CoPd [R-3m, #166], (10-10) slab, 3.9 Å thick film; DFT (PBE); DOS near EF (about ±0.2 eV): 1.314 states/eV per atom; electron spin polarization in an energy window around EF: -76.55 %; highest spin magnetic moment among all atomic sites: 2.073 μ_B
ordered W0.5Mo0.5Te2 [P-6m2, #187], In atom occupying a Mo lattice site, 1 of 4 replaced; HSEsol; calculated energy gap between occupied and unoccupied states: 0.000 eV
rhombohedral FOY [R-3m, #166], (0001) slab, 12.5 Å thick film; DFT (PBE); calculated energy gap: 4.55 eV [measured: bulk FOY (R-3m): band gap 7.2 eV (powder)]
HfTa2Nb2C5 [Imm2], (010) surface, 9.0 Å film; DFT (PBEsol) (remark: doubtful: the k-mesh, or the interpolation on it, may be too coarse); DOS near EF (about ±0.2 eV): 0.281 states/eV per atom
Se4SnW [P-6m2, #187], Sb atom occupying a Se lattice site (next to 3 W), doped with 6.25% antimony; r2SCAN meta-GGA (remark: doubtful: the average over energy may be far from the value at the Fermi level itself, and can even change the other way); DOS near EF (about ±0.4 eV): 0.277 states/eV per atom
ordered In0.5Al0.5P [P3m1, #156]; DFT (PBEsol); formation enthalpy: -0.37 eV/atom
WRuO4, (100) film, about 10 Å thick ({110} on the underlying tetragonal axes), with Se for the outermost O; DFT (PBE); workfunction: 4.61 eV
Mn2Sb [P4/nmm, #129]; DFT (PBEsol) (remark: not the ground state); unit cell dimension a: 3.866 angstrom; cell length c: 6.239 angstrom; density: 8.250 g/cc; mean NN distance: 2.622 angstrom; shortest interatomic distance: 2.607 angstrom [measured: a = 4.077, c = 6.543 Å (tetragonal Cu2Sb-type, powder, 300 K, XRD Rietveld refinement), density 7 g/cm³]
ordered Na0.5K0.5Cl [R-3m, #166], (11-20) slab, 4.3 Å thick film; DFT-LDA; valence band maximum below the vacuum level: 6.44 eV
LaIrSi3 [I4mm], (100) surface, 8.6 Å film; r2SCAN meta-GGA; DOS near EF (about ±0.2 eV): 0.451 states/eV per atom
rock-salt YN [Fm-3m], (110) surface, 3.4 Å film; DFT (PBEsol); mean NN distance: 2.145 angstrom; extent of the slab's atomic coordinates along the surface normal: 1.446 angstrom; shortest interatomic distance: 2.145 angstrom
LiO3Os [R-3c, #167], (11-20) slab, 5.1 Å thick film; DFT (PBEsol); DOS near EF (about ±0.2 eV): 0.640 states/eV per atom
Al5NiPt2Ru2 [P4mm, #99]; MACE-MPA-0 (machine-learned potential) (remark: without LO-TO splitting); highest-frequency Γ mode without LO–TO splitting: 352 cm^-1
CoSb3 [Im-3, #204], Ru atom occupying a Co lattice site, doped with 25% ruthenium; vdW-DF2; calculated energy gap between occupied and unoccupied states: 0.000 eV
Al3Cd2CrS8 [R-3m, #166]; PET-OMat-S (machine-learned potential); cell volume per atom: 19.8 Å3/atom
BrCo2P [P-6m2, #187]; DFT (PBEsol); unit cell dimension a: 3.204 angstrom; cell length c: 6.185 angstrom; density: 6.907 g/cc; mean NN distance: 2.316 angstrom; shortest interatomic distance: 2.206 angstrom
AlCl3 [C2/m], sheet, 1 layer; HSE06@PBE; E_vac − E_CBM: 1.79 eV
TaNbCo4 [F-43m], Hf substituting for Ta, 1 in 4; SCAN (remark: doubtful: the average over energy may be far from the value at the Fermi level itself, and can even change the other way); electron spin polarization in an energy window around EF: 13.15 %
BiSbSeTe2 [R3m, #160]; PBEsol+D3(BJ); cell volume per atom: 29.0 Å3/atom
MoN2Ti [P-3m1, #164], O atom occupying a N lattice site, 1 of 18 replaced; DFT (PBEsol); substitution energy E_sub: -1.67 eV
AuLiSn2 [P-3m1, #164]; LAK; DOS near EF (about ±0.4 eV): 0.342 states/eV per atom
Ba2Ca2O8RuTi [Amm2, #38]; DFT (PBE); density: 5.259 g/cc; mean NN distance: 2.130 angstrom; unit cell dimension a: 5.611 angstrom; lattice parameter b: 5.609 angstrom; cell length c: 12.68 angstrom; average bond length from Ru to its 6 closest atoms: 2.007 angstrom
Cd4Se3Te [Pmm2]; PET-OMat-S (machine-learned potential); cell volume per atom: 31.4 Å3/atom
ZrO2, (001) film, about 8 Å thick, with Se for the outermost O; SCAN; E_vac − E_CBM: 5.05 eV